Computed values

MACE-MPA-0 (machine-learned potential) predicts that Cu4 Ti3 in I4/mmm (under uniaxial strain of -1% in the [001] direction) has an energy relative to the unstrained cell of 0.618 meV/atom and a uniaxial stress, positive in tension of -1.450 GPa.

DFT (r2SCAN) gives Ca1 Mg1 Te2 in P-4m2 a highest zone-centre vibration of the computed cell of 252.7 cm⁻¹.

DFT (r2SCAN) gives Cu2 Si1 in Immm a density of states within about 0.2 eV of the Fermi level of 0.255 states/eV per atom, a mean Fermi velocity of 8.770 10⁵ m/s, a Drude plasma energy (mean over directions) of 7.440 eV, a resistivity times mean free path, ρλ (mean over directions) of 8.914 10⁻¹⁶ Ω m² and an energy relative to the P-62m structure of 2.58 meV/atom.

SG4 predicts that ScLu2AlO6 in C2/m (remark: without LO-TO splitting) has a highest zone-center phonon frequency of 723 cm-1.

DFT (LDA) predicts that pyrite-type SiN2 ((001)-plane biaxial strain: +2.4%, cell clamped out of plane) has a theoretical smallest direct gap of 5.543 eV.

rVV10 predicts that 2H-niobium disulphide ([1-100]–[0001] shear strain: +2.25%) (remark: without LO-TO splitting) has a highest zone-center phonon frequency of 385 cm-1. In the lab, unstrained NbS2 (3-layer polytype, R3m) shows a highest zone-centre phonon of 450 cm⁻¹ (Raman spectroscopy).

mTASK gives Hf2 S2 Se4 Sn1 in C2 a hole mass (harmonic mean over directions) of 0.738 m_e.

DFT (r2SCAN) gives Co1 Mo2 P1 in Amm2 (remark: doubtful) a phonon-limited resistivity at 300 K of 58.8 μΩ cm.

DFT (r2SCAN) predicts that Al3 O6 Sc1 in P-6m2 has a formation energy of -3.16 eV/atom.

PET-OMat-S (machine-learned potential) predicts that Be1 S2 Zn1 in P-4m2 has an elastic constant C44 of 58.50 GPa, a Poisson's ratio (Hill average) of 0.260, a longitudinal speed of sound in a polycrystal of 6.484 km/s, a transverse speed of sound in a polycrystal of 3.692 km/s and an elastic Debye temperature of 473.4 K.

hybrid DFT (HSE06) gives fct CoPt (under uniaxial strain of +2.4% in the [110] direction) a density of states within about 0.2 eV of the Fermi level of 0.392 states/eV per atom, a spin polarisation near the Fermi level of -44.68 % and a largest spin moment on one atom of 2.359 μB. Measurements on CoPt (P4/mmm) find an ordered moment of 1.7 μB (for Co, on a powder).

PET-MAD-S 1.6 (machine-learned potential) predicts that Al3 In1 Se4 in Pm-3m (+1.6% uniaxial deformation along [110], cell otherwise fixed) (remark: without LO-TO splitting) has a highest zone-center phonon frequency of 190 cm-1.

EAM (force field) predicts that Pt1 Ta1 in R-3m has an energy relative to the P4/mmm structure of -14.49 meV/atom.

DFT (r2SCAN) predicts that Ag2 In2 Se1 Te5 Zr2 in Pm has a mean distance from Te to its 3 nearest neighbours of 2.912 Å and a mean distance from Se to its 3 nearest neighbours of 2.681 Å.

r2SCAN+D3(BJ) predicts that Pt2 S2 Se1 Te1 in P1 has a density of states within about 0.4 eV of the Fermi level of 0.228 states/eV per atom.

r2SCAN+SOC predicts that Au2 Ge1 S1 Te2 in P3m1 (same cell size and shape as In2GeSTe2) (remark: doubtful: a control may not isolate what it is meant to, or may not be quite as described) has a density of states within about 0.2 eV of the Fermi level of 0.516 states/eV per atom.